Task: estimate the DFT-PBEsol result for AlB2-type scandium diboride.
Answer: volume 9.9 Å³ per atom
Experimentally, it has a volume of 10.08 Å³/atom (diffraction).

Q: What does r²SCAN+SOC give for VNb₃C₂N₂ (P3m1, trigonal)?
A: The volume is 10.6 Å³ per atom.

Task: estimate the DFT (r2SCAN) result for Ti₂ZrZn (P4mm, tetragonal).
Answer: volume 17.9 Å³ per atom

Task: estimate the vdW-DF-cx result for tantala (Ta₂O₅) (Cmmm, orthorhombic) ((100) in-plane biaxial strain of +3.6%).
Answer: volume 14.5 Å³ per atom
Measurements on unstrained Ta2O5 (Pmmm) find a volume of 12.73 Å³/atom (diffraction).

Task: estimate the SevenNet-l3i5 (machine-learned potential) result for TaNbNi2Ga2 (P-4m2).
Answer: volume 15.7 Å³ per atom

Task: estimate the mBEEF result for zirconium monotelluride (ZrTe) (P6̄m2, hexagonal) ((101̄0) in-plane biaxial strain of +0.8%).
Answer: volume 23.8 Å³ per atom
Measurements on unstrained ZrTe (P-6m2) find a volume of 23.68 Å³/atom (diffraction).

Q: What does hybrid DFT (HSE06) give for Al5P2As2Bi (R3m) (-1% biaxial strain in the (0001) plane)?
A: The volume is 23.1 Å³ per atom.

Task: estimate the DFT-PBEsol result for CaSnS₂ (P4/nmm, tetragonal) (initial space group P21/m).
Answer: volume 23.2 Å³ per atom

Q: What does DFT-PBEsol give for Ba₃Bi₂ (R3̄, rhombohedral)?
A: The volume is 44.6 Å³ per atom.

Task: estimate the hybrid DFT (HSE06) result for KNa₄Cl₅ (R3̄m, rhombohedral).
Answer: volume 24.3 Å³ per atom

Task: estimate the r²SCAN+D3(BJ) result for hydrogen (H) (I4/mmm, tetragonal) (under 3 GPa pressure) (remark: doubtful: two programs disagree under rVV10).
Answer: volume 6.9 Å³ per atom

Q: What does r²SCAN+SOC give for HfWTi₂C₄ (Pmmm, orthorhombic)?
A: The volume is 10.7 Å³ per atom.

Q: What does DFT (r2SCAN) give for HgZn3TeSe3 (Pm)?
A: The volume is 25.7 Å³ per atom.

Task: estimate the r²SCAN+rVV10 result for Ru₄NiPt₃P₄ (P4̄3m, cubic).
Answer: volume 14.0 Å³ per atom

Q: What does mBEEF give for CdSc₂ZrO (P4/mmm, tetragonal)?
A: The volume is 17.7 Å³ per atom.

Task: estimate the DFT-PBEsol result for Hf₄IrAg (P4/mmm, tetragonal).
Answer: volume 19.2 Å³ per atom

Q: What does DFT (LDA) give for ZnHgSe₂ (Cm, monoclinic)?
A: The volume is 24.8 Å³ per atom.

Q: What does AM05 give for TaAg (P4/mmm, tetragonal)?
A: The volume is 16.8 Å³ per atom.

Q: What does DFT (r2SCAN) give for Be₂Cd₂SeTe₃ (Fmm2, orthorhombic)?
A: The volume is 26.9 Å³ per atom.

Q: What does PET-OMAD-S+D3(BJ) (machine-learned potential) give for copper indium diselenide (CuInSe₂) (P4̄m2, tetragonal) ((001) in-plane biaxial strain of -3%)?
A: The volume is 22.9 Å³ per atom.
Measurements on unstrained CuInSe2 (I-42d) find a volume of 24.24 Å³/atom (diffraction).

Q: What does GFN1-xTB (tight binding) give for CSi4 (C2/m)?
A: The volume is 17.1 Å³ per atom.

Task: estimate the hybrid DFT (HSE06) result for MgAg₂Al₂ (C2/m, monoclinic) ((001) in-plane biaxial strain of +2.4%).
Answer: volume 18.1 Å³ per atom

Q: What does LC-ωPBE give for In6NP4As (P3m1)?
A: The volume is 23.1 Å³ per atom.

Task: estimate the DFT (r2SCAN) result for KAuSe₂ (P4/mbm, tetragonal).
Answer: volume 27.9 Å³ per atom
Measurements on it find a volume of 27.16 Å³/atom (diffraction).

Task: estimate the DFT (r2SCAN) result for In₄NP₃ (R3m, rhombohedral).
Answer: volume 23.1 Å³ per atom

Task: estimate the DFT (LDA) result for N (Immm) (remark: doubtful: it relaxed to a cell whose proportions differ from the given one's by over 8%).
Answer: volume 16.5 Å³ per atom

Task: estimate the PET-MAD-S 1.6 (machine-learned potential) result for ScPt₂Zn₃ (P6/mmm, hexagonal) ((0001) in-plane biaxial strain of -0.5%).
Answer: volume 16.1 Å³ per atom

Q: What does DFT-PBEsol give for Zr₅In (P6̄2m, hexagonal)?
A: The volume is 22.1 Å³ per atom.

Task: estimate the SevenNet-l3i5 (machine-learned potential) result for Ag₂SiTe₃ (Cm, monoclinic).
Answer: volume 31.1 Å³ per atom

Task: estimate the MEAM (force field) result for Ti3Pt (Pm-3n) (at 4.5 GPa).
Answer: volume 16.1 Å³ per atom
Experimentally, Ti3Pt (Pm-3n) at ambient pressure has a volume of 15.91 Å³/atom (diffraction).

Q: What does DFT (r2SCAN) give for Rb₄I₃BrF₄ (Amm2, orthorhombic) (+0.5% [001] uniaxial strain)?
A: The volume is 29.7 Å³ per atom.

Task: estimate the DFT-PBEsol result for IrAlO₄ (I4₁md, tetragonal).
Answer: volume 9.7 Å³ per atom